Mn4Co8PbSb3 (space group Pm-3m, #221) / SevenNet-0 (machine-learned potential) / isotropic shear modulus μ (Hill approximation): 20.72 GPa / aggregate Young's modulus Y (VRH): 59.90 GPa / maximum phonon frequency at Γ (simulation cell): 233.4 cm⁻¹ / alloy formation enthalpy from the Fm-3m parent compounds MnCo2Pb and MnCo2Sb: 0.281 meV atom⁻¹ / Poisson's ratio from the Hill-averaged bulk and shear moduli: 0.446 / polycrystalline longitudinal elastic wave velocity vl: 4.706 km s⁻¹
V4WRu (space group Cmmm, #65) / MACE-MPA-0 (machine-learned potential) / isotropic shear modulus μ (Hill approximation): 91.60 GPa / aggregate Young's modulus Y (VRH): 245.2 GPa / Poisson's ratio from the Hill-averaged bulk and shear moduli: 0.339 / polycrystalline longitudinal elastic wave velocity vl: 6.247 km s⁻¹ / polycrystalline transverse sound velocity: 3.085 km s⁻¹ / ΘD (elastic): 427.3 K
Ti2Al3 (space group I4/mmm) / EAM (force field) (remark: doubtful: it relaxed to a cell whose proportions differ from the given one's by over 8%) / isotropic shear modulus μ (Hill approximation): 47.70 GPa / aggregate Young's modulus Y (VRH): 125.4 GPa / elastic stiffness coefficient c11: 159.9 GPa / elastic stiffness coefficient c12: 70.00 GPa / elastic stiffness coefficient c13: 103.1 GPa / elastic stiffness coefficient c33: 148.3 GPa
Ti3GaAl2 (space group C2/m) / SevenNet-0 (machine-learned potential) / isotropic shear modulus μ (Hill approximation): 26.13 GPa / aggregate Young's modulus Y (VRH): 72.90 GPa / Poisson's ratio from the Hill-averaged bulk and shear moduli: 0.395 / polycrystalline longitudinal elastic wave velocity vl: 5.707 km s⁻¹ / polycrystalline transverse sound velocity: 2.378 km s⁻¹ / ΘD (elastic): 317.8 K
ScAuIn (space group P63/mmc) / PET-OMat-S (machine-learned potential) / isotropic shear modulus μ (Hill approximation): 26.57 GPa / aggregate Young's modulus Y (VRH): 72.06 GPa / elastic stiffness coefficient c11: 135.8 GPa / elastic stiffness coefficient c12: 81.88 GPa / elastic stiffness coefficient c13: 45.58 GPa / elastic stiffness coefficient c33: 137.0 GPa
La3Al3TlSn2 (space group Cm, #8) / SevenNet-0 (machine-learned potential) / isotropic shear modulus μ (Hill approximation): 13.64 GPa / aggregate Young's modulus Y (VRH): 37.60 GPa / maximum phonon frequency at Γ (simulation cell): 353.2 cm⁻¹ / Poisson's ratio from the Hill-averaged bulk and shear moduli: 0.378 / polycrystalline longitudinal elastic wave velocity vl: 3.323 km s⁻¹ / polycrystalline transverse sound velocity: 1.471 km s⁻¹
Hf3FeRh2 (space group P4/mmm, #123) / PET-OMat-S (machine-learned potential) / isotropic shear modulus μ (Hill approximation): 56.94 GPa / aggregate Young's modulus Y (VRH): 154.0 GPa / elastic stiffness coefficient c11: 242.9 GPa / elastic stiffness coefficient c12: 125.1 GPa / elastic stiffness coefficient c13: 140.2 GPa / elastic stiffness coefficient c33: 269.2 GPa
Ba2VSe4 (space group P21/m, #11) / PET-OMat-S (machine-learned potential) / isotropic shear modulus μ (Hill approximation): 10.85 GPa / aggregate Young's modulus Y (VRH): 28.29 GPa / maximum phonon frequency at Γ (simulation cell): 340.5 cm⁻¹ / Poisson's ratio from the Hill-averaged bulk and shear moduli: 0.303 / polycrystalline longitudinal elastic wave velocity vl: 2.835 km s⁻¹ / polycrystalline transverse sound velocity: 1.506 km s⁻¹
Ta4Nb4Co (space group I4/mmm) / PET-OMat-S (machine-learned potential) / isotropic shear modulus μ (Hill approximation): 37.55 GPa / aggregate Young's modulus Y (VRH): 105.5 GPa / elastic stiffness coefficient c11: 246.7 GPa / elastic stiffness coefficient c12: 145.6 GPa / elastic stiffness coefficient c13: 157.1 GPa / elastic stiffness coefficient c33: 244.1 GPa
CdHg2Te3 (space group Cmc21, #36) / DFT-PBEsol / isotropic shear modulus μ (Hill approximation): 13.52 GPa / aggregate Young's modulus Y (VRH): 36.58 GPa / maximum phonon frequency at Γ (simulation cell): 149.4 cm⁻¹ / alloy formation enthalpy from the P63mc parent compounds CdTe and HgTe: 3.597 meV atom⁻¹ / Poisson's ratio from the Hill-averaged bulk and shear moduli: 0.353 / polycrystalline longitudinal elastic wave velocity vl: 2.875 km s⁻¹
MnPt4CoNi3 (space group Imm2, #44) / SevenNet-0 (machine-learned potential) / isotropic shear modulus μ (Hill approximation): 54.98 GPa / aggregate Young's modulus Y (VRH): 151.4 GPa / maximum phonon frequency at Γ (simulation cell): 242.5 cm⁻¹ / alloy formation enthalpy from the I4/mmm parent compounds MnPt4Ni4 and MnPt4Co4: -2.450 meV atom⁻¹ / Poisson's ratio from the Hill-averaged bulk and shear moduli: 0.377 / polycrystalline longitudinal elastic wave velocity vl: 4.335 km s⁻¹
CuAsO4 (space group I41md, #109) / SevenNet-l3i5+D3(BJ) (machine-learned potential) / isotropic shear modulus μ (Hill approximation): 60.03 GPa / aggregate Young's modulus Y (VRH): 162.9 GPa / elastic stiffness coefficient c11: 303.4 GPa / elastic stiffness coefficient c12: 47.60 GPa / elastic stiffness coefficient c13: 177.6 GPa / elastic stiffness coefficient c33: 419.4 GPa
V4MoIr5 (space group P4/mmm, #123) / PET-MAD-S 1.6 (machine-learned potential) / isotropic shear modulus μ (Hill approximation): 116.9 GPa / aggregate Young's modulus Y (VRH): 304.2 GPa / elastic stiffness coefficient c11: 441.9 GPa / elastic stiffness coefficient c12: 153.2 GPa / elastic stiffness coefficient c13: 172.9 GPa / elastic stiffness coefficient c33: 405.1 GPa
VNi5 (space group C2/m, #12) / SevenNet-0 (machine-learned potential) / isotropic shear modulus μ (Hill approximation): 58.69 GPa / aggregate Young's modulus Y (VRH): 159.1 GPa / Poisson's ratio from the Hill-averaged bulk and shear moduli: 0.356 / polycrystalline longitudinal elastic wave velocity vl: 5.483 km s⁻¹ / polycrystalline transverse sound velocity: 2.595 km s⁻¹ / ΘD (elastic): 391.6 K
Fe3Pt5Ni2 (space group P2/m) / EAM (force field) / isotropic shear modulus μ (Hill approximation): 55.14 GPa / aggregate Young's modulus Y (VRH): 152.2 GPa / Poisson's ratio from the Hill-averaged bulk and shear moduli: 0.380 / polycrystalline longitudinal elastic wave velocity vl: 4.168 km s⁻¹ / polycrystalline transverse sound velocity: 1.833 km s⁻¹ / ΘD (elastic): 263.7 K
galena (PbS) (space group Fm-3m, #225) / DFT-PBEsol / isotropic shear modulus μ (Hill approximation): 33.07 GPa / aggregate Young's modulus Y (VRH): 83.83 GPa / elastic stiffness coefficient c11: 148.4 GPa / elastic stiffness coefficient c12: 15.92 GPa / elastic stiffness coefficient c44: 19.96 GPa / Poisson's ratio from the Hill-averaged bulk and shear moduli: 0.267 [experiment: shear modulus 32.6 GPa (galena, 293 K), Young's modulus 70.2 GPa (300 K, from measured sound speeds, ultrasonic pulse-echo), C11 127 GPa (rock salt, 300 K), C12 29.8 GPa (cubic), C44 25 GPa (single crystal), Poisson's ratio 0.27 (295 K, Voigt-Reuss-Hill average of measured elastic constants)]
CsRbK2Lu4P4O2 (space group Amm2, #38) / MACE-MPA-0 (machine-learned potential) / isotropic shear modulus μ (Hill approximation): 18.12 GPa / aggregate Young's modulus Y (VRH): 44.87 GPa / maximum phonon frequency at Γ (simulation cell): 371.7 cm⁻¹ / alloy formation enthalpy from the I4mm parent compounds RbKLu2P2O and CsKLu2P2O: 2.759 meV atom⁻¹ / Poisson's ratio from the Hill-averaged bulk and shear moduli: 0.238 / polycrystalline longitudinal elastic wave velocity vl: 3.160 km s⁻¹
Cs3Rb2CuSb2 (space group R-3m, #166) / BLYP / isotropic shear modulus μ (Hill approximation): 5.52 GPa / aggregate Young's modulus Y (VRH): 14.44 GPa / elastic stiffness coefficient c11: 23.22 GPa / elastic stiffness coefficient c12: 10.56 GPa / elastic stiffness coefficient c13: 4.40 GPa / elastic stiffness coefficient c33: 27.37 GPa
Co3PdPtNi3 (space group Fmmm, #69) / EAM (force field) / isotropic shear modulus μ (Hill approximation): 60.65 GPa / aggregate Young's modulus Y (VRH): 164.3 GPa / maximum phonon frequency at Γ (simulation cell): 290.3 cm⁻¹ / alloy formation enthalpy from the Pmmm parent compounds Co3Pt2Ni3 and Co3Pd2Ni3: 5.831 meV atom⁻¹ / Poisson's ratio from the Hill-averaged bulk and shear moduli: 0.355 / polycrystalline longitudinal elastic wave velocity vl: 4.854 km s⁻¹
Hf3PtSe8 (space group C2/m, #12) / rVV10 / isotropic shear modulus μ (Hill approximation): 17.90 GPa / aggregate Young's modulus Y (VRH): 45.73 GPa / Poisson's ratio from the Hill-averaged bulk and shear moduli: 0.278
Ba4SbAsH2 (space group Imma, #74) / PET-MAD-S 1.6 (machine-learned potential) / isotropic shear modulus μ (Hill approximation): 19.06 GPa / aggregate Young's modulus Y (VRH): 47.91 GPa / maximum phonon frequency at Γ (simulation cell): 918.9 cm⁻¹ / alloy formation enthalpy from the P4/nmm parent compounds Ba2SbH and Ba2AsH: 8.453 meV atom⁻¹ / Poisson's ratio from the Hill-averaged bulk and shear moduli: 0.257 / polycrystalline longitudinal elastic wave velocity vl: 3.384 km s⁻¹
Ni3Ge2 (space group R-3m, #166) / SevenNet-l3i5 (machine-learned potential) / isotropic shear modulus μ (Hill approximation): 52.30 GPa / aggregate Young's modulus Y (VRH): 139.7 GPa / elastic stiffness coefficient c11: 216.7 GPa / elastic stiffness coefficient c12: 120.5 GPa / elastic stiffness coefficient c13: 92.78 GPa / elastic stiffness coefficient c33: 226.5 GPa
Ni5Si2 (space group Cccm, #66) / PET-OMat-S (machine-learned potential) / isotropic shear modulus μ (Hill approximation): 52.34 GPa / aggregate Young's modulus Y (VRH): 144.3 GPa / Poisson's ratio from the Hill-averaged bulk and shear moduli: 0.379 / polycrystalline longitudinal elastic wave velocity vl: 5.996 km s⁻¹ / polycrystalline transverse sound velocity: 2.648 km s⁻¹ / ΘD (elastic): 398.8 K
Y3AsS2 (space group P-3m1, #164) / PET-OMAD-S (machine-learned potential) / isotropic shear modulus μ (Hill approximation): 45.34 GPa / aggregate Young's modulus Y (VRH): 116.4 GPa / elastic stiffness coefficient c11: 149.4 GPa / elastic stiffness coefficient c12: 48.46 GPa / elastic stiffness coefficient c13: 71.80 GPa / elastic stiffness coefficient c33: 122.7 GPa
PbMn2Br6 (space group C2/m, #12) / rVV10 / isotropic shear modulus μ (Hill approximation): 8.66 GPa / aggregate Young's modulus Y (VRH): 22.89 GPa / max. atomic spin moment ms: 4.517 μB / Poisson's ratio from the Hill-averaged bulk and shear moduli: 0.321
CsMgInAs2 (space group C2/m, #12) / PET-MAD-S 1.6 (machine-learned potential) / isotropic shear modulus μ (Hill approximation): 8.68 GPa / aggregate Young's modulus Y (VRH): 23.19 GPa / Poisson's ratio from the Hill-averaged bulk and shear moduli: 0.336 / polycrystalline longitudinal elastic wave velocity vl: 2.846 km s⁻¹ / polycrystalline transverse sound velocity: 1.415 km s⁻¹ / ΘD (elastic): 148.4 K
FrCsMn2Br6 (space group P-6m2, #187) / DFT-r2SCAN (remark: not the ground state) / isotropic shear modulus μ (Hill approximation): 6.65 GPa / aggregate Young's modulus Y (VRH): 17.34 GPa / maximum phonon frequency at Γ (simulation cell): 221.9 cm⁻¹ / max. atomic spin moment ms: 4.601 μB / M_orb for the most magnetic atomic species: 0.013 μB / alloy formation enthalpy from the P63/mmc parent compounds FrMnBr3 and CsMnBr3: 0.308 meV atom⁻¹
Ga3SiCN3 (space group Pm, #6) / PET-OMat-S (machine-learned potential) / isotropic shear modulus μ (Hill approximation): 127.3 GPa / aggregate Young's modulus Y (VRH): 307.4 GPa / Poisson's ratio from the Hill-averaged bulk and shear moduli: 0.207 / empirically estimated Vickers hardness: 19.22 GPa / polycrystalline longitudinal elastic wave velocity vl: 8.043 km s⁻¹ / polycrystalline transverse sound velocity: 4.888 km s⁻¹
Ti4Mn4Co4SnGe3 (space group P-43m, #215) / MACE-MPA-0 (machine-learned potential) / isotropic shear modulus μ (Hill approximation): 84.95 GPa / aggregate Young's modulus Y (VRH): 216.9 GPa / maximum phonon frequency at Γ (simulation cell): 305.7 cm⁻¹ / alloy formation enthalpy from the F-43m parent compounds TiMnCoGe and TiMnCoSn: 18.09 meV atom⁻¹ / Poisson's ratio from the Hill-averaged bulk and shear moduli: 0.277 / polycrystalline longitudinal elastic wave velocity vl: 5.914 km s⁻¹
IrNiCu4 (space group P4/mmm) / SevenNet-l3i5 (machine-learned potential) / isotropic shear modulus μ (Hill approximation): 53.55 GPa / aggregate Young's modulus Y (VRH): 146.0 GPa / elastic stiffness coefficient c11: 296.4 GPa / elastic stiffness coefficient c12: 114.9 GPa / elastic stiffness coefficient c13: 160.6 GPa / elastic stiffness coefficient c33: 179.5 GPa
chalcopyrite AgAlS2 / DFT-PBEsol / isotropic shear modulus μ (Hill approximation): 21.15 GPa / aggregate Young's modulus Y (VRH): 57.98 GPa / elastic stiffness coefficient c11: 95.47 GPa / elastic stiffness coefficient c12: 66.18 GPa / elastic stiffness coefficient c13: 65.08 GPa / elastic stiffness coefficient c33: 88.60 GPa
MoCr8 (space group I4/mmm, #139) / PET-OMat-S (machine-learned potential) / isotropic shear modulus μ (Hill approximation): 112.8 GPa / aggregate Young's modulus Y (VRH): 286.3 GPa / elastic stiffness coefficient c11: 406.9 GPa / elastic stiffness coefficient c12: 105.9 GPa / elastic stiffness coefficient c13: 108.0 GPa / elastic stiffness coefficient c33: 406.5 GPa